Calculated properties

TiTa2NbC4 in P2/m, monoclinic (biaxially strained by -0.75% in the (001) plane) was studied in GGA-PBE, where its calculated energy gap equals 0.0 eV.
Within vdW-DF, an atomically thin sheet of MnBi2Te4 is found to have an E_vac − E_CBM of 3.9 eV.
YCoFeO4 in P-1, triclinic was studied in PBE+U, where its E_f equals -2.4 eV atom⁻¹.
Measurements on TiO2 (P42/mnm) find a volume of 10.41 Å³/atom (diffraction). fluorite titanium dioxide in Fm-3m, cubic was studied in GGA-PBEsol, where its volume equals 9 Å³/atom.
Sn2GeTe3 in P-3m1, trigonal was studied in r²SCAN, where its volume equals 30 Å³/atom.
HfZr2TiO8 in I-42m (+0.5% uniaxial strain along [110]) was studied in GGA-PBEsol, where its calculated energy gap equals 3.4 eV.
MgZn3O4 in P3m1 (+2% biaxial strain in the (0001) plane) was studied in DFT-LDA, where its harmonic average of the effective mass of holes over crystal directions equals 0.598 m₀, its strain energy per atom equals 5.947 meV atom⁻¹ and its average in-plane stress (tensile positive) equals 4.109 GPa.
TaNbB2 in Cc was studied in GGA-PBE (remark: doubtful: it includes the strain energy of another functional's geometry), where its energy difference ΔE with respect to the Amm2 ordered configuration equals 0.005 meV atom⁻¹.
CsRbMnCl4 in I4mm, tetragonal (alternating spin-up and spin-down (101) planes) was studied in PBE0, where its maximum local spin moment equals 4.578 μB.
CuGaSi in P4/nmm, tetragonal was studied in PET-OMat-S (machine-learned potential), where its energy difference ΔE with respect to the F-43m ordered configuration equals -27.10 meV atom⁻¹.
Within PET-MAD-S 1.6+D3(BJ) (machine-learned potential), InGaAlAs3 in P3m1, trigonal is found to have a bulk elastic modulus of 64 GPa.
Pb3HfZrTiO9 in P3m1 (+2% biaxial strain in the (0001) plane, other dimensions held) was studied in GLLB-SC, where its harmonic average of the effective mass of holes over crystal directions equals 0.942 m₀.
Experiment gives SnO2 (rutile, P42/mnm) at ambient pressure a band gap of 3.7 eV. cubic tin dioxide in Pa-3, cubic (at p = 8 GPa) was studied in HSE06@PBE, where its calculated energy gap equals 2.5 eV.
Experimentally, AuCu3 (Pm-3m) has a volume of 13.08 Å³/atom (diffraction). Within r²SCAN, auricupride (AuCu3) is found to have a volume of 13 Å³/atom.
InGa2N3 in Imm2 was studied in GW (G0W0@PBEsol), where its calculated energy gap equals 1.2 eV.
Nb2CrCo9 in P6_3mc, hexagonal was studied in GGA-PBE, where its lattice parameter along the a axis equals 4.691 angstrom and its unit-cell parameter c equals 15.35 angstrom.
ZnN4H8Br2 in C2/m, monoclinic was studied in PET-MAD-S 1.6 (machine-learned potential), where its bulk elastic modulus equals 24 GPa.
Within PBE+D3(BJ), an atomically thin sheet of GeSSe (isotropic in-plane strain of +1%) is found to have a strain energy per atom of 2.346 meV atom⁻¹ and an average in-plane stress (tensile positive) of 1.029 N/m.
Within GGA-PBE, Pt2Ni6GeSi7 in Pm, monoclinic (biaxially strained by -2% in the (001) plane) is found to have an average DOS within approximately ±0.4 eV of the Fermi level of 0.329 states/eV per atom, a strain energy per atom of 9.325 meV atom⁻¹ and an average in-plane stress (tensile positive) of -5.641 GPa.
Experiment gives Sn (I41/amd) at ambient pressure a volume of 27.05 Å³/atom (diffraction). white tin (tin) (at p = 1 GPa) was studied in GGA-PBEsol, where its volume equals 26 Å³/atom.
Within optB88-vdW, In2Ga3P5 in R3m is found to have a harmonic average of the effective mass of holes over crystal directions of 0.188 m₀.
Within PET-MAD-S 1.6 (machine-learned potential), tantalum pentoxide in Pmmn, orthorhombic (+2.25% biaxial strain parallel to (001), zero out-of-plane strain) is found to have a strain energy per atom of 21.48 meV atom⁻¹ and an average in-plane stress (tensile positive) of 10.60 GPa.
Within SCAN, GaAl3PAs3 in Cm, monoclinic (ε_[010] = +1.6%, uniaxial) (remark: doubtful) is found to have an average electron effective mass of 0.25 m₀.
SnHg3Hf4O12 in Im-3, cubic was studied in MACE-MPA-0 (machine-learned potential), where its bulk elastic modulus equals 173 GPa.
Within GGA-PBE, KFeHf2O6 in Amm2, orthorhombic is found to have a volume of 14 Å³/atom.
HfRuN2 in P-6m2 was studied in r²SCAN (remark: doubtful: it includes the strain energy of another functional's geometry), where its E_f equals -0.3 eV atom⁻¹.
Within MACE-MPA-0 (machine-learned potential), BSc2N3 in P3m1 (remark: without LO-TO splitting) is found to have an ω_max(Γ) of 999 cm-1.
Within PET-OMat-S (machine-learned potential), Ti4Co5Ni in P4/mmm, tetragonal (+1% biaxial strain parallel to (110), zero out-of-plane strain) is found to have a strain energy per atom of 2.771 meV atom⁻¹ and an average in-plane stress (tensile positive) of 3.399 GPa.
GaAl4P4As in R3m, rhombohedral was studied in PET-OMat-S (machine-learned potential), where its volume equals 21 Å³/atom.
BaSrZr2O6 in Cmmm was studied in SevenNet-l3i5 (machine-learned potential), where its E_f equals -3.2 eV atom⁻¹.
InGaN2 in P3m1 was studied in PBE+D3(BJ), where its volume equals 14 Å³/atom.
Zr3MoSe4Te4 in P3m1, trigonal was studied in GGA-PBE, where its calculated energy gap equals 0.0 eV.